Computed values

Pb3 Se1 Te2 (space group P-6m2, No. 187), on the lattice of Ca3SeTe2 | DFT-PBEsol | shear modulus (VRH average): 23.34 GPa | E_Hill: 62.57 GPa | C11: 78.28 GPa | C12: 53.19 GPa | C13: 56.68 GPa
InGaAs2 (space group P3m1), -3% biaxial strain in the (10-10) plane, other dimensions held | DFT-PBE | lowest zone-centre optic mode frequency (negative when imaginary): 35.92 1/cm
Ga5 In1 Se1 Te5, two-dimensional structure, +0.75% biaxial strain in its plane | DFT-PBE | calculated bandgap: 1.2 eV
La1 Pd2 Sb2 (space group P4/nmm, No. 129), +3.38% shear strain between [110] and [001] | DFT-PBE (remark: doubtful: the cells may differ in a second way, such as a distortion that only some of them made, so their differences needn't come from the stated change) | electronic DOS in a window of about ±0.2 eV centered on the Fermi energy: 0.411 states/eV per atom | ΔE vs. the undeformed cell: 1.330 meV/atom | stress in shear: 0.810 GPa
2H-tungsten diselenide, +4.5% shear strain between [1-100] and [0001] | GFN1-xTB (tight binding) (remark: doubtful) | conduction-band effective mass: 0.55 m_e
Ge1 Na2 O4 Zn1 (space group Pmm2, No. 25) | SCAN (remark: doubtful: it includes the strain energy of another functional's geometry) | formation energy from the elements: -1.7 eV atom⁻¹
C1 Ge1 Te4 (space group C2, No. 5) | WC | calculated smallest direct gap: 0.515 eV
Ga2 Se1 Te1 (space group P3m1, No. 156), -1.6% uniaxial strain along [11-20] | PBE+D3(BJ) | volume per atom: 27 Å³/atom
LaLuO3 (space group Pnma), +0.8% biaxial strain in the (010) plane | DFT-PBEsol | harmonic mean of the directional hole effective masses: 1.062 m_e | ΔE vs. the undeformed cell: 1.395 meV/atom | average in-plane stress (σ_xx + σ_yy)/2 (tensile > 0): 2.100 GPa
GaB5N4P2 (space group Amm2), at 0.5 GPa | GFN1-xTB (tight binding) | calculated bandgap: 0.0 eV
Ag1 Al1 Co1 Cu1 (space group I-4m2, No. 119), +2% biaxial strain in the (001) plane | r2SCAN+rVV10 | electronic DOS in a window of about ±0.4 eV centered on the Fermi energy: 0.385 states/eV per atom | highest spin magnetic moment among all atomic sites: 1.811 Bohr magnetons
KLiTa2O6 (space group R3m) | SevenNet-0 (machine-learned potential) | lowest zone-centre optic mode frequency (negative when imaginary): -222.5 1/cm
rutile tin dioxide (space group P42/mnm, No. 136), -0.75% uniaxial strain along [100] | DFT-r2SCAN | calculated bandgap: 1.7 eV; vs experiment: unstrained SnO2 (rutile, P42/mnm): band gap = 3.7 eV (0 K)
Co6 Mo1 Nb1 (space group P-6m2, No. 187), at 2.5 GPa | DFT-r2SCAN | electronic DOS in a window of about ±0.2 eV centered on the Fermi energy: 0.903 states/eV per atom
GdAuAs2 (space group Cmce) | PBE+U | unit-cell parameter a: 5.741 Å | unit-cell edge length b: 5.768 Å | unit-cell parameter c: 20.43 Å
BP (space group P63/mmc) | DFT-PBEsol | volume per atom: 10 Å³/atom; vs experiment: BP (F-43m): volume = 11.77 Å³/atom (diffraction)
Nb1 O8 Ta2 Ti1 (space group Cmm2, No. 35) | DFT-PBE | formation energy from the elements: -2.7 eV atom⁻¹
Ge3 Ir2 Pt2 Si1 (space group Pm, No. 6) | PET-OMat-S (machine-learned potential) | lowest zone-centre optic mode frequency (negative when imaginary): 59.35 1/cm
Ag6 Sn1 Zn1 (space group Pmm2, No. 25), at 2.5 GPa | DFT-r2SCAN | electronic DOS in a window of about ±0.2 eV centered on the Fermi energy: 0.316 states/eV per atom
half-Heusler CuCdSb | DFT-PBEsol | lowest zone-centre optic mode frequency (negative when imaginary): 109.2 1/cm
wurtzite aluminum nitride (space group P63mc, No. 186), +1.6% uniaxial strain along [0001], other dimensions held | DFT-HSE06 | calculated smallest direct gap: 5.280 eV; vs experiment: unstrained AlN (wurtzite, P63mc): band gap = 6.2 eV (300 K, direct)
Ti2NbMoN4 (space group P3m1), +1% uniaxial strain along [1-100] | SevenNet-l3i5 (machine-learned potential) | volume per atom: 11 Å³/atom
cubic cesium calcium chloride | MACE-MPA-0 (machine-learned potential) | lowest zone-centre optic mode frequency (negative when imaginary): 42.78 1/cm
Lu1 Mg6 Sc1 (space group P-6m2, No. 187) | DFT-PBEsol | volume per atom: 23 Å³/atom